DFT results

Within HSE06+D3, Hg3S2F2 in I213 is found to have a formation energy of -0.86 eV/atom.

MoPt2 in Immm was studied in GGA-PBE, where its density equals 17.49 g/cm³, its energy above competing phases equals -70 meV/atom, its cohesive energy equals 6.17 eV/atom and its states at Fermi level equals 0.65 per eV per atom.

Within r2SCAN+rVV10, YWO4Br in P-1 is found to have a bulk modulus of 47 GPa.

ZnInGaS4 in R3m was studied in r2SCAN+rVV10, where its computed band gap of a free layer equals 0.00 eV.

Within HSE06, 9R-barium manganite in R-3m is found to have a computed band gap of 3.62 eV.

MgVO3 in Cm was studied in r²SCAN, where its largest atomic moment equals 0.70 μB, its magnetisation equals 0.00 T and its lead of parallel spins over the best other order equals -14 meV per magnetic atom.

Within DD-r2SCANH with spin-orbit coupling, LiBaAlF6 in P-31c is found to have a computed band gap of 13.04 eV.

NaYTe2 in R-3m was studied in GGA-PBE, where its bulk modulus equals 29 GPa.

Within HSE06, Sr3Sc2O5Cl2 in Cmmm is found to have a net magnetic moment of 0.00 μB/atom.

Within r²SCAN, a (111) slab of orthorhombic barium chloride in Pnma is found to have a surface energy of 0.31 J/m2.

Within HSE06, AuSBr7 in Cm is found to have a computed band gap of 1.62 eV.

Within r²SCAN, K2Hg2MnS4 in C2/c is found to have a formation energy of -0.88 eV/atom.

In the lab, LaPO4 (P21/c) shows a band gap of 8.7 eV. Within DD-r2SCANH with spin-orbit coupling, LaPO4 in I41/amd is found to have a computed band gap of 9.10 eV.

SmAl2Ge2 in P-3m1 was studied in r²SCAN, where its density equals 5.47 g/cm³, its energy above competing phases equals -57 meV/atom and its states at Fermi level equals 0.32 per eV per atom.

Within r²SCAN, VCoNi5 in Cm is found to have a formation energy of -0.06 eV/atom.

Y2Te4O11 in C2/c was studied in r²SCAN, where its formation energy equals -2.00 eV/atom.

As measured, BaFeO3 (R3m) has a volume of 13.08 Å³/atom (293 K, diffraction). BaFeO3 in C2/m was studied in r²SCAN, where its volume equals 12.9 Å³/atom.

Within r2SCAN+rVV10, IrSbAs in P21/c is found to have a net magnetic moment of 0.00 μB/atom.

Within HSE06, KN2(NH2) in Cmme is found to have a computed band gap of 2.80 eV.

Ag3Co2F10 in P-1 was studied in r²SCAN, where its density equals 5.17 g/cm³, its energy above competing phases equals 25 meV/atom and its cohesive energy equals 3.53 eV/atom.

Within HSE06, Cs2KAs in F-43m is found to have a computed band gap of 1.52 eV.

Within GGA-PBEsol, K3Ag(CN)3 in P-1 is found to have a density of 1.88 g/cm³.

P2S2I4 in C2/m was studied in r2SCAN+D4, where its computed band gap equals 1.76 eV.

Ba2MgF6 in P-3m1 was studied in HSE06, where its computed least direct gap equals 9.73 eV, its density equals 5.27 g/cm³ and its energy above competing phases equals 36 meV/atom.